According to WC, intermetallic PdAuSn₈ [C222, No. 21] (+3% biaxial strain in the (100) plane, other dimensions held) (remark: doubtful) has a mean density of states in a window of roughly ±0.2 eV centred on E_F of 0.445 states/eV per atom.

At the DFT (PBEsol) level, Li2AgHF2 [P-3m1] (-3% biaxial strain in the (0001) plane) shows a strain energy of 8.730 meV per atom and an avg. in-plane stress (+ = tension) of -4.399 GPa.

At the GFN1-xTB (tight binding) level, Pb₈SeTe₇ [C2/m, No. 12] (remark: without LO-TO splitting) shows a highest optical phonon frequency at Γ of 178 cm^-1.

Experiment gives Hf2Pd (I4/mmm) a = 3.251, c = 11.061 Å (C11b). At the DFT (PBEsol) level, intermetallic Hf₂Pd [I4/mmm, No. 139] shows a density of 13.70 g/cc, an average nearest-neighbor distance ⟨d_NN⟩ of 2.846 Å, a unit-cell parameter a of 3.255 Å, a c-axis lattice parameter of 10.60 Å and a mean distance d_avg of the 12 nearest atoms from the Pd site of 2.982 Å.

At the AM05 level, Al₃As₂Sb [I4̄m2, No. 119] shows a hole conductivity effective mass (directional harmonic mean) of 0.208 m0, an isotropic shear modulus μ (Hill approximation) of 35.43 GPa, an isotropic Young's modulus in the Voigt–Reuss–Hill (VRH) scheme of 89.59 GPa, an elastic stiffness constant C11 of 118.1 GPa and an elastic stiffness constant C12 of 25.88 GPa.

According to MACE-MPA-0 (machine-learned potential), Hg₈Se₂Te₃S₃ [Pm, No. 6] has a bulk modulus K of 39 GPa.

According to DFT-LDA, alpha-gallium phosphate (+1.2% biaxial strain in the (0001) plane) has a strain energy of 0.411 meV per atom and an avg. in-plane stress (+ = tension) of 0.822 GPa.

As measured, unstrained ThGeO4 (I41/amd) has a refractive index of 1.954 (at 589 nm, along c, polarizing microscope). According to DFT (PBEsol), ThGeO4 [I41/a] (-0.75% biaxial strain in the (001) plane) has a lowest zone-center optical phonon frequency (negative if imaginary) of 110.3 cm^-1, a one-third of the trace of the high-frequency dielectric tensor of 4.492, a long-wavelength refractive index n_∞ averaged over polarisation directions of 2.119 and a birefringence Δn (n_e − n_o) of 0.011.